| crystal | symmetry | case | experiment | method | calculated lowest direct bandgap [eV] |
|---|---|---|---|---|---|
| In2Ga2As3P | P3m1 | - | - | SCAN | 0.265 |
| WO3 | Pm-3m | -1% uniaxial strain along [001] | unstrained WO3 (P21/c): smallest direct gap 3.5 eV (direct optical gap, photoelectrochemical) | GLLB-SC | 3.055 |
| Ruddlesden-Popper Sr2SnO4 | I4/mmm | +1% biaxial strain in the (001) plane | unstrained Sr2SnO4 (Cmce): optical gap 4.6 eV (roughly, at an unstated temperature, by optical absorption) | HSE06@PBE | 4.753 |
| monoclinic YInGa4N6 | Cm, No. 8 | biaxial ε_∥ = +3.6%, (010) plane | - | SCAN | 1.323 |
| monoclinic YAlSi2O7 | C2, No. 5 | - | - | DFT (PBE) | 5.018 |
| Cu2CdTiS4 | I-42m | -1.5% biaxial strain in the (110) plane | - | HSEsol | 1.860 |
| rhombohedral Zn2AsI | R3m, No. 160 | biaxial ε_∥ = -1%, (0001) plane | - | r2SCAN+D3(BJ) | 0.833 |
| cubic potassium thioantimonate (K3SbS4) | I-43m, No. 217 | - | - | SCAN | 2.603 |
| Pb3Ti2SnO9 | Pm | - | - | PBE+U | 2.535 |
| tetragonal CdZnO2 | P-4m2, No. 115 | shear strain of +4.5% between the [110] and [001] directions | - | hybrid DFT (HSE06) | 1.473 |
| orthorhombic Y2TaNbO8 | C222, No. 21 | under an applied pressure of 3 GPa | - | HSE06@PBE | 4.055 |
| ZnHgSSe | Pmm2 | +1.5% biaxial strain in the (001) plane | - | SCAN | 0.423 |
| monoclinic In4GaP5 | Cm, No. 8 | biaxial ε_∥ = -1.5%, (010) plane | unstrained Ga0.2In0.8P (alloy, F-43m): band gap 1.54 eV (single crystal, 300 K, direct, absorption) | DFT (LDA) | 0.794 |
| trigonal CdZnSeTe | P3m1, No. 156 | - | - | hybrid DFT (HSE06) | 1.515 |
| monoclinic Ge5Si7 | Cm, No. 8 | - | - | hybrid DFT (HSE06) | 1.226 |
| CuPt-ordered GaAlAs2 | - | under an applied pressure of 0.5 GPa | - | DFT (LDA) | 0.908 |
| cubic sodium bromide (NaBr) | Fm-3m, No. 225 | constrained to the NaCl lattice | unstrained NaBr (rock salt, Fm-3m): band gap 7.1 eV (mostly low-temperature values) | PBEsol+SOC | 4.466 |
| GeSi2N4 | P21/m | -1.6% uniaxial strain along [010] | - | HSE06@PBE | 5.408 |
| W2SeTe3 | - | atomically thin sheet | - | HSE06@PBE | 1.577 |
| Sn3Ge5S3Se5 | - | atomically thin sheet | - | HSEsol | 1.621 |
| triclinic Ge2SnSiO8 | P1, No. 1 | biaxial ε_∥ = -1.5%, (001) plane | - | DFT (LDA) | 3.351 |
| trigonal Mg2SSe | P3m1, No. 156 | under an applied pressure of 1 GPa | - | DFT (PBE) | 2.841 |
| cubic ZrPtGe | F-43m, No. 216 | - | - | B3LYP | 2.833 |
| GeSSe | - | sheet | - | HSE06@PBE | 1.399 |